Computed values

compound, space group, case, functional, remark, volume [Å³ per atom], experiment
MgWN2, P63mc, -, BEEF-vdW, -, 11.1, -
Al4AsSb3, P3m1, -, DFT (LDA), -, 26.8, -
CsTlHgS2, P2/c, -, DFT-PBEsol, -, 34.0, -
Mg3Hf4Zr2, P-1, -, DFT-HSE06, -, 23.1, -
Ir2InGa, P4/mmm, -, DFT-HSE06, -, 15.2, -
CdZnSn2As4, I-4, -, DFT-PBEsol, -, 26.4, -
Ti4S5O, C2, -, DFT-r2SCAN, -, 16.5, -
CdB2GeO6, R-3, -, MACE-MPA-0 (machine-learned potential), -, 10.1, -
AlGeP, Cm, -, DFT (LDA), -, 20.9, -
L11 CuNi, -, -, DFT-HSE06, doubtful, 11.8, -
LiBeP, P63/mmc, -, DFT-r2SCAN, -, 11.6, LiBeP (P4/nmm): volume = 13.15 Å³/atom (diffraction)
Zr2Nb2Zn, I4/mmm, -, DFT-r2SCAN, -, 19.2, -
K2SeS, P63mc, -, AM05, -, 32.7, -
LiSr2CuO4, P4/mmm, -, DFT-HSE06, -, 13.1, -
NaAgLiSb, P63mc, -1% biaxial strain in the (0001) plane, PBEsol0, -, 20.9, -
In4Ga3N7, R3m, -, DFT-PBEsol, -, 13.7, -
Na3ZnF6, C2/m, -, DFT-HSE06, -, 12.9, -
VZrCN, R-3m, -, DFT-PBEsol, -, 10.4, -
MoWF10, P-1, -, r2SCAN+rVV10, -, 13.1, -
W2Sn2Te5Se3, Pm, -, rVV10, -, 29.2, -
Cu2InSbO6, R3, -, PET-OMat-S (machine-learned potential), -, 11.6, -
Ag4Cl3Br, I-42m, -, DFT-PBEsol, -, 26.3, -
Mg4Cd3O7, I4/mmm, -, DFT-PBEsol, -, 11.2, -
TiWAl, Fmm2, -, DFT-PBEsol, -, 15.6, -